| Formula | Space group | measured | Method | Remark | Result |
|---|---|---|---|---|---|
| Sc3ZnO | Pm-3m | - | r2SCAN | - | electronic DOS in a window of about ±0.4 eV centered on the Fermi energy 0.436 states/eV per atom |
| CsInI2 | C2/c | - | PBEsol | - | polycrystalline transverse sound velocity 0.783 km s⁻¹; Θ_D (elastic) 71.81 K |
| monoclinic Nb5 Ti1 | C2/m | - | SCAN | - | calculated band gap 0.00 eV |
| trigonal Ge1 K1 P1 | P3m1 | - | MS2 | - | CBM effective mass 0.29 m₀ |
| orthorhombic Na2 Se3 Ti1 | Imm2 | - | optB88-vdW | - | atomic volume 30.1 Å3/atom |
| tetragonal Cu3 Ir1 Ti4 | P4mm | - | PBEsol | - | atomic volume 14.1 Å3/atom |
| trigonal La1 Pt1 Sb1 | P3m1 | - | PET-MAD-S 1.6 (machine-learned potential) | doubtful | heat of formation -1.30 eV atom⁻¹ |
| orthorhombic Cu1 Nb2 Ru1 | Cmmm | - | GAM | - | heat of formation 0.02 eV atom⁻¹ |
| tetragonal Cs2 Hg1 Se4 Si1 | I4̄2m | - | HISS | - | atomic volume 32.4 Å3/atom |
| tetragonal tungsten phosphide (WP) | I4₁md | WP (Pnma): volume = 14.39 Å³/atom (diffraction) | HSE06 | - | atomic volume 14.3 Å3/atom |
| tetragonal ordered Cd₀.₂Zn₀.₈S₀.₈Se₀.₂ | I4̄m2 | - | LDA | - | calculated minimum direct band gap 1.455 eV |
| YZrSnC | P-3m1 | - | PET-OMat-S (machine-learned potential) | - | atomic volume 20.2 Å3/atom |